At the r2SCAN meta-GGA level, KRhTeSe in R3m shows a volume of 25.6 Å³ per atom.
At the HSE06+D3(BJ) level, ScSb3Se4Te2 in Pm shows a formation energy of -0.58 eV per atom.
At the r2SCAN meta-GGA level, BaCaPF in P4/nmm shows a mean electron effective mass of 1.08 electron masses.
According to DFT (PBEsol), BeCN2 in I-42d (at 12 gigapascals) has a volume of 8.3 Å³ per atom.
At the SevenNet-0 (machine-learned potential) level, NaCsTe in F-43m (remark: without LO-TO splitting) shows a highest zone-center phonon frequency of 78 cm⁻¹.
At the HSE12 level, monoclinic HfO2 (uniaxially strained by +3% along [001]) shows a computed smallest direct gap of 6.313 eV. Experimentally, unstrained HfO2 (monoclinic, P21/c) has a smallest direct gap of 5.61 eV (powder, 300 K, diffuse reflectance).
According to SevenNet-0 (machine-learned potential), LiGaSSe in I212121 has a volume of 22.3 Å³ per atom.
According to r2SCAN+SOC, AuCu4In2Sn in Pmm2 (remark: doubtful: it includes the strain energy of another functional's geometry) has an energy of mixing from AuCu4Sn3 and AuCu4In3 in the Pmm2 structure of -9.269 meV/atom.
According to LAK, MgPb2S3 in Immm has a computed smallest direct gap of 1.991 eV.
At the PBEsol+D3(BJ) level, KInS in P21/m (remark: doubtful: it relaxed to a cell whose proportions differ from the given one's by over 8%) shows a hole mass (harmonic mean over directions) of 0.270 m_e.
According to mBJ, BaZrAs2O8 in C2/m (in the unit cell of BaTiAs2O8) has a computed smallest direct gap of 5.315 eV.
At the DFT (PBEsol) level, CsHF in C2/m (at 1.5 gigapascals) (remark: without LO-TO splitting) shows a highest zone-center phonon frequency of 3958 cm⁻¹.
At the MGGAC level, AuCu2SbS4 in I-42m (uniaxially strained by -1% along [001]) shows a density of states within about 0.2 eV of the Fermi level of 0.033 states/eV per atom.
According to DFT (PBEsol), TiMoGe2 in Imm2 has a Poisson's ratio (Hill average) of 0.343, a longitudinal speed of sound in a polycrystal of 5.515 km/s, a transverse speed of sound in a polycrystal of 2.698 km/s and an elastic Debye temperature of 365.4 K.
At the r2SCAN meta-GGA level, LaCoSi3 in I4mm shows a lattice constant a of 4.168 Å, a lattice constant c of 9.642 Å, a density of 5.594 g/cm³ and a mean distance to the nearest neighbour of 2.439 Å.
At the DFT-LDA level, CaNi3Al2 in P6/mmm shows a formation energy of -0.52 eV per atom.
According to DFT (PBEsol), Zn2SiO4 in Pbam (remark: without LO-TO splitting) has a highest zone-center phonon frequency of 793 cm⁻¹.
According to GW (G₀W₀@r2SCAN), KNaTl2I4 in P2/m (uniaxially strained by +1.5% along [100]) has a computed smallest direct gap of 4.462 eV.
At the DFT (PBEsol) level, TaMoN in P4/nmm shows a volume of 12.1 Å³ per atom. When it is measured, the volume is 12.34 Å³/atom (diffraction).
According to PBEsol+DMFT, LiNbO3-type ZnTiO3 in R3c (+3% (0001) biaxial strain) has a computed band gap of 3.92 eV. Measurements on unstrained ZnTiO3 (R-3) find a band gap of 3.06 eV.
According to r2SCAN+rVV10, Pt3Si2 in R-3m (in the unit cell of Co3Si2) has a density of states within about 0.2 eV of the Fermi level of 0.289 states/eV per atom.
According to PET-OMat-S (machine-learned potential), Ga2AlSb3 in I-4m2 (uniaxially strained by +2.4% along [100]) has a mean lattice thermal conductivity at 300 K of 24.30 W/(m K), a lattice thermal conductivity across the c axis at 300 K of 25.92 W/(m K) and a mean lattice thermal conductivity at 300 K with a single isotope of each element of 24.65 W/(m K).
At the DFT (PBEsol) level, Ag3VTe4 in P-43m shows a volume of 30.9 Å³ per atom.
At the v2-sregTM level, Li2Cu2TiS4 in I-42m shows a hole mass (harmonic mean over directions) of 0.943 m_e.
At the MACE-MPA-0+D3(BJ) (machine-learned potential) level, As2Se3 in C2/m (-1.5% uniaxial strain along [010]) shows an energy relative to the unstrained cell of 1.066 meV/atom and a uniaxial stress, positive in tension of -0.942 GPa.
According to r2SCAN meta-GGA, MgZrRu4 in F-43m (in the unit cell of MgZrCo4) (remark: without LO-TO splitting) has a highest zone-center phonon frequency of 445 cm⁻¹.
At the PET-OMAD-S (machine-learned potential) level, Ge5Si3 in Amm2 shows a volume of 21.6 Å³ per atom.
At the QSGW level, Sr2BiSbO6 in R-3 shows a computed band gap of 4.41 eV.
According to PET-OMat-S (machine-learned potential), Hf2TaVC4 in I4/mmm has a volume of 11.4 Å³ per atom.
According to r2SCAN meta-GGA, wurtzite MgSe in P63mc (-1% biaxial strain in the (0001) plane) (remark: without LO-TO splitting) has a highest zone-center phonon frequency of 302 cm⁻¹.
According to r2SCAN meta-GGA, Ga2AlPAs2 in I-4m2 (at 0.5 gigapascals) has a computed smallest direct gap of 1.826 eV.
According to DFT (PBEsol), Nb2PtSi2 in Immm has a lowest optical phonon at the zone centre (negative if imaginary) of 114.0 cm⁻¹, an electron-phonon coupling constant λ of 0.296 and an electrons' mean free path at 300 K of 7.957 nm.